Computed values

Crystal	Symmetry	Case	experiment	Functional	Remark	Result
barium stannate (BaSnO3)	Pm-3m	using the BaPbO3 cell parameters	-	DFT-LDA	-	nearest-neighbor distance averaged over all atoms 2.302 Å; mean bond length between the Sn site and its 6 nearest neighbours 2.126 Å
FeRu intermetallic	Pm-3m	(001)-plane biaxial strain: +2%, cell clamped out of plane	-	GGA-PBE	-	electronic density of states near the Fermi level (within about 0.4 eV) 0.995 states/eV per atom; maximum site-projected spin moment 2.606 μ_B
PbSiAs2	R3m	on the lattice of PbSiSb2	-	GGA-PBEsol	-	electronic density of states near the Fermi level (within about 0.2 eV) 0.550 states/eV per atom; average electron speed at the Fermi level 6.142 10⁵ m/s
barium aluminum zirconium oxide BaAl2ZrO6	I-42m	-	-	SevenNet-0 (machine-learned potential)	-	formation energy per atom -2.91 eV/atom
Sr2BaGe3O9	P4/mmm	biaxial ε_∥ = +3%, (110) plane	-	PET-OMAD-S (machine-learned potential)	-	strain energy 23.47 meV atom⁻¹; avg. in-plane stress (+ = tension) 10.34 GPa
copper cadmium zinc oxide CuCdZnO3	P3m1	-	-	SevenNet-l3i5 (machine-learned potential)	-	cell volume per atom 13.6 Å3/atom
barium titanium tin oxide Ba2TiSnO6	Pmm2	-	-	GGA-PBEsol	-	formation energy per atom -2.74 eV/atom
YAl2N3	Cmc21	-	-	DFT-LDA	-	cell volume per atom 12.0 Å3/atom
barium zirconium tin oxide Ba2ZrSnO6	P4/mmm	-	-	PBE+U	-	effective mass of electrons 0.39 m_e
LiCs2SbI6	P4/mmm	-	-	DFT-LDA	-	calculated band gap 0.00 eV
BiAgPCl	-	two-dimensional structure, biaxially strained in plane by +1%	-	r2SCAN meta-GGA	-	lowest ω_opt(Γ) (< 0 if imaginary) 22.74 cm^-1
ZrSSe	-	two-dimensional structure, biaxially strained in plane by +0.8%	-	HSE06@PBE	-	calculated smallest direct gap 2.343 eV
PbCl2-type calcium fluoride	-	-	CaF2 (fluorite, Fm-3m): highest zone-centre phonon = 323 cm⁻¹ (single crystal, 300 K, Raman spectroscopy)	GGA-PBEsol	without LO-TO splitting	maximum zone-center phonon frequency (no LO-TO splitting) 418 cm^-1
rock-salt cadmium sulfide	Fm-3m	-	CdS (P63mc): bulk modulus = 61.5 GPa	GGA-PBE	-	K_0 73 GPa
strontium lead tin oxide Sr2PbSnO6	P4/mmm	-	-	GGA-PBE	doubtful	electronic density of states near the Fermi level (within about 0.2 eV) 0.010 states/eV per atom
W2NiAl5 intermetallic	P4/mmm	-	-	r2SCAN meta-GGA	-	electronic density of states near the Fermi level (within about 0.2 eV) 0.482 states/eV per atom; spin polarization near the Fermi level -66.27 %; maximum site-projected spin moment 0.488 μ_B
Al2ScBN4	Amm2	-	-	DFT-LDA	-	calculated band gap 0.35 eV
SnGeTe2	R-3m	-	-	GGA-PBEsol	-	formation energy per atom -0.18 eV/atom
indium monotelluride (InTe)	C2/m	biaxial ε_∥ = -0.75%, (001) plane	unstrained InTe (tetragonal TlSe-type, I4/mcm): band gap = 0.4 eV (77 K, scanning tunnelling spectroscopy)	r2SCAN+D3(BJ)	-	calculated band gap 0.36 eV
IrCo3 intermetallic	Pm-3m	-	-	DFT-LDA	doubtful	cell volume per atom 10.9 Å3/atom
RbMnSb	P4/nmm	+3% biaxial strain in the (001) plane	-	TASK	-	net spin moment 0.00 μB/atom
Hg4SeSTe2	P4/mmm	-	-	GGA-PBE	-	electronic density of states near the Fermi level (within about 0.2 eV) 0.541 states/eV per atom
eta-Zn2Mg	P63/mmc	-	formation enthalpy = -32.7 kJ/mol, or -0.113 eV/atom (298 K, tin solution calorimetry)	TPSS	doubtful: it includes the strain energy of another functional's geometry	formation energy per atom -0.12 eV/atom
CuP2BiSe6	P-31c	+0.75% uniaxial deformation along [11-20]	-	MACE-MPA-0+D3(BJ) (machine-learned potential)	-	strain energy -0.801 meV atom⁻¹; uniaxial normal stress (compression negative) 0.115 GPa
cesium mercury selenide Cs2HgSe	Pm-3m	-	-	GGA-PBEsol	-	formation energy per atom -0.69 eV/atom
MnGe4Se2Te3	I4mm	-1% uniaxial deformation along [001]	-	SevenNet-l3i5 (machine-learned potential)	-	strain energy 0.408 meV atom⁻¹; uniaxial normal stress (compression negative) -0.533 GPa
Ag2Cu3AuSn2 intermetallic	Pm	biaxial ε_∥ = -0.5%, (001) plane	-	revPBE	-	electronic density of states near the Fermi level (within about 0.2 eV) 0.263 states/eV per atom
MoWSe2Te2	P3m1	biaxial ε_∥ = +2%, (0001) plane	-	GW (G0W0@PBE)	doubtful: the step to a band edge, which was taken from another method's bands, may not hold here	calculated band gap 0.84 eV
lonsdaleite-type tin	-	-	-	PBE+D3(BJ)	doubtful	electronic density of states near the Fermi level (within about 0.2 eV) 0.046 states/eV per atom
tetragonal perovskite calcium manganite	-	-	-	PET-OMat-S (machine-learned potential)	-	lowest ω_opt(Γ) (< 0 if imaginary) -118.1 cm^-1
copper(I) sulfide (Cu2S)	P43212	-0.5% uniaxial deformation along [110]	unstrained Cu2S (phase not stated): band gap = 1.2 eV (0 K)	PBE0	-	calculated band gap 2.42 eV
indium(I) bromide (InBr)	-	two-dimensional structure	-	DFT-LDA	without LO-TO splitting	maximum zone-center phonon frequency (no LO-TO splitting) 141 cm^-1